Simulation summary

## CaEu4N3 [#160]
r²SCAN results
crystallographic density D_x: 6.37 g/cc
ΔE vs. competing phases: 10 meV/atom
cohesive energy: 4.13 eV atom⁻¹
electronic density of states at the Fermi level N(E_F): 0.94 per eV per atom

## AlDyPt [#189]
GGA-PBE results
ΔE_f: -1.13 eV atom⁻¹

## LiO2Tl [#115]
HSE results
calculated smallest valence-to-conduction band separation at the same k-point: 1.54 eV

## Fe2UO6 [P-31c]
r²SCAN results
mean atomic volume: 11.4 Å^3/atom

## P-gold(I) bromide
r²SCAN+D4 results
ΔE_f: -0.13 eV atom⁻¹
lab value: formation enthalpy -14 kJ/mol, or -0.07255 eV/atom (powder, 298.15 K, evaluated thermochemical table)

## YNi2Si2 [I4/mmm]
GGA-PBE results
crystallographic density D_x: 5.79 g/cc
cohesive energy: 5.43 eV atom⁻¹
electronic density of states at the Fermi level N(E_F): 0.64 per eV per atom

## ordered Sc0.5Al0.5N [#166], compare: mixture
GGA-PBE results
volume per atom (PBE): 9.98 Å^3/atom
energy of formation calculated with the PBE functional: -1.464 eV atom⁻¹

## Ga2H7Na [#5]
r²SCAN results
bulk modulus: 6 GPa